When tetragonal PbTiO3 (space group P4mm) is calculated with rev-vdW-DF2 (remark: doubtful), the average electron effective mass is 0.81 m0.
When CaPt (space group P2_13) is calculated with PET-MAD-S 1.6 (machine-learned potential), the V/N is 21.7 Å³ per atom.
We ran r²SCAN+rVV10 on Ti3Se5Te (space group P3m1) and found that its calculated VBM–CBM gap is 0.00 eV.
We ran PET-MAD-S 1.6 (machine-learned potential) on Sn (space group P6_3/mmc) (+1.6% biaxial strain in the (11-20) plane, other dimensions held) and found that its strain-induced change in total energy is 4.971 meV atom⁻¹ and its average of the two in-plane principal stresses (tension taken as positive) is 1.341 GPa.
We ran r²SCAN on HfTiZr2O8 (space group I-42m) (+1.5% uniaxial strain along [001]) and found that its reciprocal of the direction-averaged inverse hole effective mass is 1.673 m0, its strain-induced change in total energy is 2.015 meV atom⁻¹ and its σ (uniaxial, tension positive) is 4.184 GPa.
We ran rVV10 on Sn4Ge4Se7Te (space group Pm) (+2% uniaxial strain along [100]) and found that its cell parameter a is 9.207 Å, its length of lattice vector b is 4.119 Å, its c-axis lattice parameter is 11.76 Å, its mass density is 5.385 g/cc, its average nearest-neighbor distance is 2.716 Å and its d_min(Te–first shell) is 2.822 Å.
We ran HSEsol on GeSi2O6 (space group C222) and found that its calculated Eg^dir is 6.525 eV.
When Nb2TiWO8 (space group Cm) (-1.5% uniaxial strain along [001]) is calculated with r²SCAN, the cell parameter a is 12.51 Å, the length of lattice vector b is 3.994 Å, the c-axis lattice parameter is 6.279 Å, the mass density is 6.011 g/cc, the average nearest-neighbor distance is 1.913 Å and the d_min(Ti–first shell) is 1.818 Å.
We ran r²SCAN+D3(BJ) on NbMoS4 (space group P-3m1) (-1.6% biaxial strain in the (0001) plane) and found that its strain-induced change in total energy is 8.651 meV atom⁻¹ and its average of the two in-plane principal stresses (tension taken as positive) is -4.575 GPa.
We ran GGA-PBEsol on In3GaBi4 (space group Pmm2) (-1.2% biaxial strain in the (100) plane) and found that its V/N is 28.1 Å³ per atom.
When In3AsSb2 (space group I-4m2) (+0.75% biaxial strain in the (001) plane) is calculated with PET-MAD-S 1.6 (machine-learned potential), the strain-induced change in total energy is 0.703 meV atom⁻¹ and the average of the two in-plane principal stresses (tension taken as positive) is 0.461 GPa.
We ran r²SCAN+rVV10 on ZnSnO2 (space group P4mm) and found that its reciprocal of the direction-averaged inverse hole effective mass is 0.974 m0.
When HfZr2O6 (space group C2) (-3% uniaxial strain along [001]) is calculated with PW91, the average electron effective mass is 0.65 m0.
When TaCr2 (space group P6_3/mmc) (-1.2% biaxial strain in the (11-20) plane) is calculated with GGA-PBE, the ε⊥ (normal to the (11-20) plane) is 1.211 %.
When TbYNi4 (space group F-43m) (+1% biaxial strain in the (001) plane) is calculated with GGA-PBEsol, the average DOS within approximately ±0.2 eV of the Fermi level is 1.730 states/eV per atom, the spin polarization near EF is -72.24 %, the maximum local spin moment is 5.780 Bohr magnetons, the strain-induced change in total energy is 1.458 meV atom⁻¹ and the average of the two in-plane principal stresses (tension taken as positive) is 1.686 GPa.
We ran HSE06@PBE on Cd2ZnSSe2 (space group Cm) (+2% biaxial strain in the (100) plane) (remark: doubtful: the k-mesh, or the interpolation on it, may be too coarse) and found that its calculated VBM–CBM gap is 1.52 eV.
When Zr3TiPt4Si4 (space group Pm) is calculated with r²SCAN, the d_min(Pt–first shell) is 2.424 Å and the largest Pt–ligand distance in the first coordination shell is 3.061 Å.
When TiSiO4 (space group Imm2) is calculated with PBEsol+U (remark: doubtful), the reciprocal of the direction-averaged inverse hole effective mass is 1.733 m0.
When HfTa2TiO8 (space group Cmmm) is calculated with LDA, the average DOS within approximately ±0.4 eV of the Fermi level is 0.489 states/eV per atom, the spin polarization near EF is 32.33 % and the maximum local spin moment is 0.505 Bohr magnetons.
When Zr2CN (space group P4/mmm) is calculated with MS2, the V/N is 12.5 Å³ per atom.
We ran LAK on InN (space group P-6m2) and found that its V/N is 13.5 Å³ per atom. In the lab, InN (P63mc) shows a volume of 15.39 Å³/atom (diffraction).
We ran MACE-MPA-0+D3(BJ) (machine-learned potential) on NaTaSe3 (space group R3c) (remark: without LO-TO splitting) and found that its maximum zone-center phonon frequency (no LO-TO splitting) is 265 cm⁻¹.
When Sc3InN4 (space group R-3m) (-1.5% uniaxial strain along [1-100]) is calculated with PW91, the calculated Eg^dir is 1.581 eV.
When In6Se7 (space group P2_1/m) is calculated with PET-OMAD-S (machine-learned potential) (remark: without LO-TO splitting), the maximum zone-center phonon frequency (no LO-TO splitting) is 213 cm⁻¹.
We ran LDA on Sr2MgWO6 (space group I4/m) (+1% uniaxial strain along [001]) and found that its average electron effective mass is 1.14 m0.
When Zn2SSe (space group P3m1) is calculated with PET-OMat-S (machine-learned potential), the V/N is 21.9 Å³ per atom.
When NaAsF4 (space group Cmmm) is calculated with PET-MAD-S 1.6 (machine-learned potential), the frequency of the lowest Γ-point optical mode (negative values denote imaginary frequencies) is -315.8 cm⁻¹.
We ran MACE-MPA-0 (machine-learned potential) on Mg2CdZnO4 (space group P4/mmm) (+2% biaxial strain in the (110) plane, other dimensions held) (remark: without LO-TO splitting) and found that its maximum zone-center phonon frequency (no LO-TO splitting) is 501 cm⁻¹.
We ran rev-vdW-DF2 on Al2B2N3As (space group P-6m2) and found that its calculated VBM–CBM gap is 0.63 eV.
We ran PBE+D3(BJ) on MoVS4 (space group P-3m1) and found that its calculated VBM–CBM gap is 0.00 eV.
We ran GGA-PBEsol on YTaO4 (space group P-4m2) and found that its cell parameter a is 3.555 Å, its c-axis lattice parameter is 5.320 Å, its mass density is 8.247 g/cc, its average nearest-neighbor distance is 2.097 Å and its minimum nearest-neighbour distance for Ta is 2.024 Å. Measurements on YTaO4 (phase not stated) find a density of 7.5 g/cm³ (Nb-activated phosphor).
When PbSe (space group Cmcm) is calculated with r²SCAN+rVV10, the heat of formation is -0.64 eV/atom. In the lab, PbSe (cubic, Fm-3m) shows a formation enthalpy of -103 kJ/mol.